Benchmark for NpSn3 (Pm-3m)

Lattice constant a
- calculated, PBEsol: 4.566 Å
- expt.: 4.627 Å (AuCu3 type)

Volume
- calculated, optPBE-vdW: 25.76 Å³/atom
- calculated, LDA: 23.19 Å³/atom
- calculated, SevenNet-l3i5 (machine-learned potential): 25.33 Å³/atom
- calculated, PET-OMat-S (machine-learned potential): 25.34 Å³/atom
- calculated, PBEsol: 23.8 Å³/atom
- calculated, r²SCAN: 25.66 Å³/atom
- calculated, HSE06: 26.13 Å³/atom
- expt.: 24.77 Å³/atom (diffraction)

Band gap
- calculated, r²SCAN: 0.00 eV
- calculated, HISS: 0.00 eV
- calculated, PBEsol: 0.00 eV
- calculated, HSE06: 0.00 eV
- calculated, PBEsol+SOC: 0.00 eV
- calculated, LDA: 0.00 eV
- calculated, optPBE-vdW: 0.00 eV
- calculated, OFR2: 0.00 eV
- expt.: 0 eV (a metal, no gap)